{"compound": "Ru4CoNi3", "space_group": "Imm2", "system": "at 5 GPa", "method": "GGA-PBEsol", "volume [Å³/atom]": 11.8}
{"compound": "C18H16N2O4", "space_group": "P-1", "system": "at 4.5 GPa", "method": "r2SCAN+D3(BJ)", "volume [Å³/atom]": 7.7, "experiment": "C18H16N2O4 (P-1) at ambient pressure: volume = 9.92 Å³/atom (293 K, diffraction)"}
{"compound": "Al₃CuRh", "space_group": "I4mm, No. 107", "method": "r²SCAN", "volume [Å³/atom]": 13.7}
{"compound": "SeV", "space_group": "P6₃/mmc, No. 194", "system": "+1% biaxial strain parallel to (0001)", "method": "GGA-PBEsol", "remark": "not the ground state", "volume [Å³/atom]": 16.8, "experiment": "unstrained SeV (P63/mmc): volume = 16.59 Å³/atom (diffraction)"}